Calculated properties

DFT-PBEsol gives trigonal Sr2CaTe3 (P-3m1, no. 164) (remark: without LO-TO splitting) a highest Γ-point phonon frequency of 199 cm⁻¹.
r2SCAN+D3(BJ) predicts that CaY2O4 (Cmcm) has a formation energy per atom of -3.68 eV atom⁻¹.
WC predicts that rhombohedral Sr2AuP (R-3m, no. 166) (remark: doubtful: it relaxed to a cell whose proportions differ from the given one's by over 8%) has a volume per atom of 29.3 Å³ per atom.
MS-PBEl gives CdSnGeZnO4 (Pm) (+4.5% shear strain between [010] and [001]) a calculated bandgap energy of 0.91 eV.
DFT-PBEsol gives tetragonal Ca2PtInN (P4/mmm, no. 123) a formation energy per atom of -0.58 eV atom⁻¹.
MACE-MPA-0 (machine-learned potential) gives tetragonal Mg2Ga (P4/nmm, no. 129) (remark: without LO-TO splitting) a highest Γ-point phonon frequency of 270 cm⁻¹.
MGGAC predicts that rhombohedral TlPbTeBr (R3m, no. 160) has a me* of 0.49 m_0.
GFN1-xTB (tight binding) predicts that Zr2Se (P63/mmc) (remark: doubtful: it relaxed to a cell whose proportions differ from the given one's by over 8%) has an electronic density of states near the Fermi level (within about 0.2 eV) of 3.938 states/eV per atom.
MS0 predicts that monoclinic Au2Al2STeSe2 (C2, no. 5) has a calculated Eg (direct) of 1.559 eV.
DFT-r2SCAN predicts that rhombohedral Co2NiGe2 (R3m, no. 160) (-1.6% axial strain in the [11-20] direction) has an electronic density of states near the Fermi level (within about 0.2 eV) of 0.489 states/eV per atom, a ΔE vs. the undeformed cell of 1.461 meV/atom and a tension-positive uniaxial stress of -2.443 GPa.
r2SCAN+D3(BJ) predicts that tetragonal CsKNaH2F (I4mm, no. 107) has a static relative permittivity of 8.9.
HISS gives cubic LiAgO (F-43m, no. 216) a volume per atom of 12.6 Å³ per atom.
DD-RSH-CAM gives trigonal Cs2Y2S3Te (P3m1, no. 156) ((0001) plane strained biaxially by -4.5%) a calculated bandgap energy of 1.45 eV.
AFQMC gives davemaoite (calcium metasilicate) (Pm-3m, no. 221) a volume per atom of 9.1 Å³ per atom. When CaSiO3 (P-1) is measured, the volume is 13.26 Å³/atom (diffraction).
DFT-r2SCAN predicts that rhombohedral GeHfO3 (R3m, no. 160) has a density of 7.061 g/cm3, a mean nearest-neighbour distance of 1.977 Å, a cell length a of 5.780 Å, a lattice parameter c of 7.294 Å and an average Ge-site bond length (3 nearest neighbors) of 1.969 Å.
DFT-r2SCAN gives rhombohedral CdZn4SeTe4 (R3m, no. 160) ((10-10) plane strained biaxially by +1.2%) a volume per atom of 29.0 Å³ per atom.
DFT-PBEsol predicts that tetragonal Mg3CdO4 (P4/mmm, no. 123) has a formation energy per atom of -2.29 eV atom⁻¹.
DFT-HSE06 predicts that tetragonal Au2WS4 (I-42m, no. 121) has a calculated Eg (direct) of 1.913 eV.
DFT-HSE06 predicts that rhombohedral Y4Al3N7 (R3m, no. 160) has a me* of 0.35 m_0.
AM05 predicts that rock-salt zirconium nitride (Fm-3m, no. 225) ((111) plane strained biaxially by -2.4%) has a volume per atom of 11.5 Å³ per atom. As measured, unstrained ZrN (Fm-3m) has a volume of 11.99 Å³/atom (diffraction).
DFT-PBEsol predicts that MgGaAlSeS2Te (P1) (-0.8% biaxial strain in the (001) plane) (remark: without LO-TO splitting) has a highest Γ-point phonon frequency of 426 cm⁻¹.
PET-OMat-S (machine-learned potential) predicts that tetragonal Nb2TaMo2 (I4/mmm, no. 139) has a lowest ω_opt(Γ) (< 0 if imaginary) of 83.73 cm⁻¹.
DFT-HSE06 gives triclinic Be2Zn3CdS4Te2 (P1, no. 1) a me* of 0.20 m_0.
DFT-PBEsol gives tetragonal magnesium oxide (P42/mnm, no. 136) (remark: without LO-TO splitting) a highest Γ-point phonon frequency of 608 cm⁻¹. Experiment gives MgO (rocksalt, Fm-3m) a highest zone-centre phonon of 396.5 cm⁻¹ (single crystal, 295 K, infrared reflectance).
DFT (LDA) gives Sr2ScNbO6 (C2/m) a calculated bandgap energy of 2.95 eV.
DFT-r2SCAN predicts that fergusonite lutetium tantalate (C2/c, no. 15) ((001) plane strained biaxially by -2.4%) has a volume per atom of 11.5 Å³ per atom. As measured, unstrained LuTaO4 (P2/c) has a volume of 11.92 Å³/atom (diffraction).
r2SCAN+D3(BJ)-ATM predicts that Be3CdZn2Se6 (P3m1) has a hole eff. mass (directional harmonic avg.) of 0.508 m_0.
DFT-PBEsol predicts that tetragonal Ta2AsPO10 (P-4m2, no. 115) has a bulk modulus B0 of 141 GPa.
PBEsol+DMFT predicts that Mn8B3C (P422) has a calculated bandgap energy of 0.00 eV.
PBEsol+U predicts that wurtzite ZnO (P63mc) (-1% biaxial strain in the (10-10) plane) has a ΔE vs. the undeformed cell of 1.742 meV/atom and a direction-averaged in-plane stress σip (positive for tension) of -2.210 GPa.
DFT-PBEsol predicts that cubic MgNbCu4 (F-43m, no. 216) has a free-carrier plasma energy averaged over all directions of 3.296 eV, a product of resistivity and electron mean free path, averaged over directions of 13.22 10⁻¹⁶ Ω m², a Poisson's ratio from the Hill-averaged bulk and shear moduli of 0.307, a vL (polycrystal) of 5.518 km s⁻¹, a polycrystalline shear wave velocity of 2.910 km s⁻¹ and an elastic Debye temperature θD of 407.0 K.
SevenNet-l3i5 (machine-learned potential) predicts that Y2Mn4SnSi3 (Amm2) has a polycrystalline shear wave velocity of 2.935 km s⁻¹ and an elastic Debye temperature θD of 381.1 K.